First-principles data

| crystal | space group | experimental value | theory | remark | formation energy per atom [eV atom⁻¹] |
|---|---|---|---|---|---|
| Sr3O2Se | #164 | - | SevenNet-0 (machine-learned potential) | - | -2.40 |
| Nd3NiB3C3 | P63/m | - | GGA-PBE | - | -0.01 |
| Al2InN3 | #71 | - | GGA-PBEsol | doubtful: it includes the strain energy of another functional's geometry | -0.67 |
| FeTi2S2Se2 | #12 | - | r2SCAN+rVV10 | doubtful: it includes the strain energy of another functional's geometry | -1.15 |
| MgFeF4 | #65 | - | GGA-PBEsol | - | -2.70 |
| Rb3GdCl6 | #225 | - | PBE+U | - | -2.47 |
| tungsten phosphide (WP) | #187 | - | SCAN | - | -0.33 |
| CoAgAl2 | #123 | - | MACE-MPA-0 (machine-learned potential) | - | -0.33 |
| Ag3Sb | #25 | formation enthalpy = 0.841 kJ/mol (298.15 K, solid-state galvanic cell) | AM05 | - | 0.06 |
| Ti4CrFe2Ni | R3m | - | r²SCAN | doubtful: it includes the strain energy of another functional's geometry | -0.16 |
| Ga3PNSb | #44 | - | DFT-LDA | doubtful: it includes the strain energy of another functional's geometry | -0.08 |
| Ta3ZrC4 | #65 | - | PET-MAD-S 1.6 (machine-learned potential) | - | -0.82 |
| KScZr2O6 | #38 | - | SevenNet-l3i5+D3(BJ) (machine-learned potential) | - | -3.04 |
| GeTiCSn | #25 | - | GGA-PBEsol | doubtful: it includes the strain energy of another functional's geometry | 0.38 |
| AlIn3PSb3 | #160 | - | r²SCAN | - | -0.26 |
| In2GaAlSb4 | #8 | - | PET-MAD-S 1.6+D3(BJ) (machine-learned potential) | - | -0.20 |
| Ni3Ag3Sn2 | #38 | - | GGA-PBEsol | - | 0.02 |
| GaAlSb2 | #26 | - | MS2 | doubtful: it includes the strain energy of another functional's geometry | -0.16 |
| Pb3SeTe2 | #164 | - | GGA-PBEsol | - | -0.42 |
| CdZn3Cr4O12 | #204 | - | PBE+U | - | -1.78 |
| NbGa2 | #191 | - | GGA-PBEsol | - | -0.17 |
| Tl2ClBr | #227 | - | GGA-PBE | doubtful: it includes the strain energy of another functional's geometry | -0.98 |
| CoNi2Cu2 | #139 | - | r²SCAN | doubtful: it includes the strain energy of another functional's geometry | 0.09 |
| α-cristobalite silicon dioxide | - | formation enthalpy = -909.5 kJ/mol (α-cristobalite, 298 K) | r²SCAN | doubtful: it includes the strain energy of another functional's geometry | -3.05 |